- MnI2, sheet, on the lattice of MgI2: GGA-PBE maximum local spin moment 4.659 μ_B
- epsilon-bismuth sesquioxide, under biaxial strain of +1% in the (100) plane: HSE06@PBE theoretical minimum direct band gap 3.361 eV [measured: unstrained Bi2O3 (β, tetragonal, P-421c): band gap 2.58 eV]
- Cd2InSbO2 in I4/mmm, pressurized to 2.5 GPa: r²SCAN mean density of states in a window of roughly ±0.2 eV centred on EF 0.110 states/eV per atom
- ordered Mg0.25Cd0.5Zn0.25Te in Cm, [001] axis strained uniaxially by +0.5%: MACE-MPA-0+D3(BJ) (machine-learned potential) mean atomic volume 33.0 Å^3/atom
- lead tin hafnium oxide (Pb2SnHfO6) in P4/mmm: MACE-MPA-0 (machine-learned potential) bulk modulus B0 158 GPa
- rutile germanium(IV) oxide, under biaxial strain of -1% in the (001) plane: rigid-ion Morse (force field) mean atomic volume 9.3 Å^3/atom [measured: unstrained GeO2 (P42/mnm): volume 9.22 Å³/atom (diffraction)]
- magnesium aluminum antimonide (Mg14AlSb) in P-6m2, under biaxial strain of -3.6% in the (10-10) plane, other dimensions fixed: r²SCAN (remark: doubtful) mean density of states in a window of roughly ±0.4 eV centred on EF 0.342 states/eV per atom
- ruthenium niobium vanadium nitride (RuNb4VN6) in P3m1: GGA-PBEsol mean atomic volume 10.0 Å^3/atom
- yttrium orthotantalate in P-4m2: r²SCAN theoretical energy gap 2.84 eV [measured: YTaO4 (phase not stated): optical gap 5.0 eV (luminescence excitation spectrum)]
- tin lead silicide (Sn2PbSi5) in Cmm2: PET-OMat-S (machine-learned potential) ΔHf 0.24 eV/atom
- GaBN2 in P-6m2: vdW-DF-cx mean atomic volume 12.0 Å^3/atom
- hafnium zirconium nitride (HfZr2N3) in P2/m, under biaxial strain of +0.75% in the (001) plane: r²SCAN mean density of states in a window of roughly ±0.4 eV centred on EF 0.312 states/eV per atom, ΔE vs. the undeformed cell 1.979 meV/atom, mean in-plane normal stress in the tension-positive convention 3.428 GPa
- strontium titanium tin oxide (Sr2TiSnO6) in P4/mmm: PBE+U theoretical minimum direct band gap 2.592 eV
- Sr2AlSbO6 in Fm-3m: r²SCAN mean atomic volume 11.8 Å^3/atom
- cesium cadmium tribromide in Pm-3m, in the CsPbBr3 lattice: GGA-PBEsol (remark: doubtful: the gap is so narrow that the bands may be inverted) hole effective mass (harmonic mean over directions) 1.467 m_e
- neodymium iron boride (NdFe12B6) in R-3m: GGA-PBE mean atomic volume 10.4 Å^3/atom
- SbVTe4, isolated sheet: GGA-PBE mean density of states in a window of roughly ±0.2 eV centred on EF 0.504 states/eV per atom, spin polarisation in the vicinity of the Fermi level 30.45 %, maximum local spin moment 1.325 μ_B
- tantalum(IV) selenide, isolated sheet, uniaxial ε = +1.5% along the shortest lattice translation: GGA-PBEsol (remark: without LO-TO splitting) highest phonon wavenumber at q = 0 (without LO–TO splitting) 257 1/cm
- BiNb2AsS4 in P-3m1: PET-OMat-S (machine-learned potential) mean atomic volume 20.9 Å^3/atom
- elpasolite dipotassium sodium aluminum hexafluoride: GGA-PBE theoretical energy gap 6.80 eV
- lanthanum manganese gold silicide (La2Mn3AuSi4) in P-4m2, under biaxial strain of +0.5% in the (001) plane: LDA (remark: doubtful) magnetic moment 0.54 μ_B/atom
- lanthanum cobalt manganese silicide (La2Co3MnSi4) in P-4m2: GGA-PBE magnetic moment 0.06 μ_B/atom
- nickel zinc oxide (NiZnO2) in P-4m2: rigid-ion Morse (force field) (remark: not the ground state; doubtful: it relaxed to a cell whose proportions differ from the given one's by over 8%) Hill shear modulus 35.72 GPa, Hill-averaged Young's modulus 99.16 GPa, highest zone-center phonon frequency of the computed cell 624.9 1/cm
- SiGe in Pmna: WC theoretical minimum direct band gap 0.566 eV
- ordered PbS0.5Se0.5 in P4/mmm: GGA-PBEsol ρ 8.073 g/cc, average nearest-neighbor distance 2.999 Å, lattice parameter a 4.245 Å, c-axis length 5.998 Å, minimum pair distance r_min around Pb sites 2.999 Å
- In5AlP4As2 in P3m1, -3% biaxial strain in the (0001) plane: SCAN theoretical minimum direct band gap 0.709 eV
- titanium iron carbide (Ti3Fe3C) in Fd-3m: GGA-PBE lattice parameter a 11.17 Å
- copper tin oxide (CuSnO2) in P4mm: rVV10 bulk modulus B0 40 GPa
- In2GaP2As in Imm2: PBE+D4 (remark: doubtful: it includes the strain energy of another functional's geometry) ΔHf -0.21 eV/atom
- CaMnFeBi2 intermetallic in I-4m2: GGA-PBE magnetic moment 0.97 μ_B/atom
- lanthanum yttrium oxide (La3YO6) in Pm: r²SCAN ΔHf -3.77 eV/atom
- nickel trialuminide in R-3m, under biaxial strain of +1.5% in the (0001) plane, other dimensions fixed: CHGNet 0.3.0 (machine-learned potential) ΔE vs. the undeformed cell 4.787 meV/atom, mean in-plane normal stress in the tension-positive convention 3.379 GPa